DFT results

[rMS-RPBEl] ZrTiN in C2/m, (010) surface, 9.5 Å film: work function Φ = 2.93 eV
[r2SCAN+D3(BJ)] HfZrVS6 in #8, nanosheet, 1 layer: CBM depth below vacuum = 6.09 eV
[r2SCAN] β-TeO3, Au atom occupying a Te lattice site, 12.5% Au: lattice constant a = 4.931 Å, cell parameter along the c axis = 13.11 Å, average nearest-neighbor distance at the 6-coordinate dopant site = 1.984 Å, relative change in mean atomic volume = -0.326 %
[r2SCAN] Hf2Se3 in Cc: DOS near E_F (about ±0.4 eV) = 0.425 states/eV per atom
[PBEsol] Mn3Fe2Co2(11-20) slab in #160, 6.0 Å film (remark: doubtful): surface energy γ = 3.11 J/m^2
[r2SCAN] Ba5Ga5Sn in P-6m2, Hf substituting for Ba (14-fold site), 1 in 15: ΔE_sub = 2.20 eV
[PBEsol+D3(BJ)] Mg7In2(11-20) slab in #162, 11.0 Å film: work function Φ = 3.66 eV
[HSE06] Ru4CoAl5(101) slab in #123, 11.6 Å film: theoretical energy band gap = 0.00 eV
[TM] PdAgZn2(110) slab in #225, 6.5 Å film (remark: doubtful: it includes the strain energy of another functional's geometry): surface energy γ = 1.44 J/m^2
[PBEsol] TiPt2(010) slab in #71, 5.7 Å film: work function Φ = 4.49 eV
[r2SCAN] In2PAs in Pca21, (100) surface, 7.3 Å film: E_vac − E_VBM = 5.48 eV
[SG4] Ca3Cu4Si2 in C2/m, (010) surface, 6.0 Å film: DOS near E_F (about ±0.2 eV) = 0.777 states/eV per atom
[r2SCAN+rVV10] Ag2CdGeS4(100) slab in #121, 13.9 Å film: surface energy γ = 0.84 J/m^2
[GAM] PdAg2F5(110) slab in #15, 9.6 Å film: CBM depth below vacuum = 5.56 eV
[LDA] Fe3PtNi2 in P4/mmm, (110) surface, 3.6 Å film: theoretical energy band gap = 0.00 eV
[HSE06] Li2BaSrSb2 in P-3m1: theoretical minimum vertical band gap = 1.547 eV, direction-averaged hole mass m_h (harmonic mean) = 0.214 m0
[r2SCAN] Fe4Pt2Pd2Ni, (100)-oriented slab, about 11 Å thick (on the ordered crystal's own axes), with Ag for the outermost Pd: work function Φ = 4.28 eV
[r2SCAN50] NaCaLuH6 in #174, neutral H monovacancy (10-fold site), 27-atom cell (remark: doubtful): theoretical largest gap near E_F = 3.648 eV
[HSE06] Ba2BiTaO6 in R-3, Li substituting for Bi, 1 in 4 (remark: doubtful): total spin magnetic moment of the cell = 0.252 Bohr magnetons, maximum spin magnetic moment on a single atom = 0.071 Bohr magnetons
[PBEsol] La3BiSe2 in P-3m1, I substituting for Se, 1 in 8: DOS near E_F (about ±0.4 eV) = 0.534 states/eV per atom
[OFR2] Ir2Si in Pnma (remark: doubtful: it includes the strain energy of another functional's geometry): ΔH_f = -0.45 eV per atom
[r2SCAN+rVV10] PdCuAl2 in Fm-3m, Au substituting for Pd, 1 in 8: ΔE_sub = 1.37 eV
[HSEsol] NiTi in Pnma, (100) surface, 10.2 Å film: theoretical energy band gap = 0.00 eV [experiment: bulk NiTi (phase not stated): band gap 0 eV (metallic, no gap)]
[PBEsol+D3] MgZn2Hg2Se2Te3 in P1 (remark: doubtful: it includes the strain energy of another functional's geometry): ΔH_f = -0.38 eV per atom
[LDA] Y3CoTe(010) slab in #11, 9.7 Å film: work function Φ = 3.29 eV
[PET-OMat-S (machine-learned potential)] CaCoNiGe2 in I-4m2: atomic volume = 16.6 Å³ per atom
[SOGGA] NbV4Pt5 in #123: DOS near E_F (about ±0.2 eV) = 0.695 states/eV per atom
[r2SCAN] BaMgS2 in Pnma, (001) surface, 20.7 Å film: CBM depth below vacuum = 3.30 eV
[DD-r2SCANH] ordered HfS1.6Se0.4 in #156, neutral Se on the S site (site 8 of 8), 45-atom cell: theoretical largest gap near E_F = 1.564 eV, theoretical energy of the lowest unoccupied state relative to the highest occupied state = 1.564 eV [experiment: undoped HfS1.6Se0.4 (alloy, P-3m1): band gap 1.73 eV (300 K, optical absorption edge)]
[PBEsol] Hf5Se4 in #87: ΔH_f = -1.02 eV per atom
[PBEsol] Mn2TiS4 in #8: theoretical energy band gap = 0.00 eV
[BEEF-vdW] Fe2Co3(10-11) slab in #166, 6.4 Å film (remark: not the ground state): total magnetic moment per atom = 2.08 μB/atom